Computed values

PBEsol gives Cd6S2Se3Te in P3m1, no. 156 a C44 of 12.64 GPa, a ν (Hill average) of 0.373, a longitudinal wave velocity of the polycrystalline aggregate of 3.612 km s⁻¹, a vt (polycrystal) of 1.624 km s⁻¹ and an elastic-constant Debye temperature TD of 179.6 K.
PBE gives CdHgTe2 in P3m1 a C44 of 10.51 GPa, a ν (Hill average) of 0.336, a longitudinal wave velocity of the polycrystalline aggregate of 2.825 km s⁻¹, a vt (polycrystal) of 1.404 km s⁻¹ and an elastic-constant Debye temperature TD of 141.3 K.
SevenNet-l3i5+D3(BJ) (machine-learned potential) gives Zn2HfPbO6 in R3, no. 146 a C44 of 50.67 GPa, a ν (Hill average) of 0.336, a longitudinal wave velocity of the polycrystalline aggregate of 5.211 km s⁻¹, a vt (polycrystal) of 2.590 km s⁻¹ and an elastic-constant Debye temperature TD of 377.1 K.
MACE-MPA-0 (machine-learned potential) predicts that InAlO3 in R3c, no. 161 has a C44 of 84.42 GPa, a ν (Hill average) of 0.269, a longitudinal wave velocity of the polycrystalline aggregate of 6.955 km s⁻¹, a vt (polycrystal) of 3.909 km s⁻¹ and an elastic-constant Debye temperature TD of 590.3 K.
SevenNet-l3i5 (machine-learned potential) predicts that Cu3InAlO6 in R3m, no. 160 has a C44 of 8.74 GPa, a ν (Hill average) of 0.441, a longitudinal wave velocity of the polycrystalline aggregate of 5.612 km s⁻¹, a vt (polycrystal) of 1.823 km s⁻¹ and an elastic-constant Debye temperature TD of 272.1 K.
MACE-MPA-0 (machine-learned potential) gives InSi2TaO8 in I-4m2 a C44 of 64.25 GPa, a ν (Hill average) of 0.333, a longitudinal wave velocity of the polycrystalline aggregate of 7.268 km s⁻¹, a vt (polycrystal) of 3.637 km s⁻¹ and an elastic-constant Debye temperature TD of 546.5 K.
MACE-MPA-0 (machine-learned potential) predicts that Nb8Al2C3N3 in P-3m1, no. 164 has a C44 of 115.0 GPa.
optB88-vdW predicts that NaCl-type ScS has a C44 of 36.02 GPa, a ν (Hill average) of 0.265, a longitudinal wave velocity of the polycrystalline aggregate of 7.090 km s⁻¹, a vt (polycrystal) of 4.007 km s⁻¹ and an elastic-constant Debye temperature TD of 508.1 K.
PBEsol predicts that GdYN2 in P-6m2, no. 187 has a C44 of 91.81 GPa and a maximum spin magnetic moment on a single atom of 6.785 μ_B.
PET-OMAD-S (machine-learned potential) gives Pb3C2Ge in P3m1, no. 156 a C44 of 20.31 GPa.
LDA gives Li3Cd in Fm-3m, no. 225 a C44 of 23.29 GPa and a ν (Hill average) of 0.335.
PBEsol gives B2 ScAg a C44 of 48.31 GPa, a temperature of fusion (T_fus) of 1536 K, a ν (Hill average) of 0.350, a longitudinal wave velocity of the polycrystalline aggregate of 4.505 km s⁻¹, a vt (polycrystal) of 2.164 km s⁻¹ and an elastic-constant Debye temperature TD of 269.8 K. In experiments on ScAg (Pm-3m), the melting point is 1503 K (B2).
revPBE predicts that Ag in Fm-3m has a C44 of 36.98 GPa, a ν (Hill average) of 0.358, a longitudinal wave velocity of the polycrystalline aggregate of 3.375 km s⁻¹, a vt (polycrystal) of 1.588 km s⁻¹ and an elastic-constant Debye temperature TD of 201.5 K. Measurements on it find a C44 of 46 GPa (single crystal, 300 K), a Poisson's ratio of 0.367 (fcc), a longitudinal speed of sound of 3.7 km/s, a transverse speed of sound of 1.66 km/s (polycrystal) and a Debye temperature of 225 K (fcc, bulk value).
PET-OMat-S (machine-learned potential) gives MoVC in P3m1, no. 156 a C44 of 84.03 GPa, a ν (Hill average) of 0.288, a longitudinal wave velocity of the polycrystalline aggregate of 7.214 km s⁻¹, a vt (polycrystal) of 3.934 km s⁻¹ and an elastic-constant Debye temperature TD of 574.3 K.
Stillinger-Weber (force field) predicts that ordered HgS0.75Se0.25 in P3m1, no. 156 has a C44 of 20.44 GPa, a ν (Hill average) of 0.341, a longitudinal wave velocity of the polycrystalline aggregate of 3.461 km s⁻¹, a vt (polycrystal) of 1.700 km s⁻¹ and an elastic-constant Debye temperature TD of 192.2 K.
GFN1-xTB (tight binding) gives NbRu11 in R32, no. 155 a C44 of 132.4 GPa.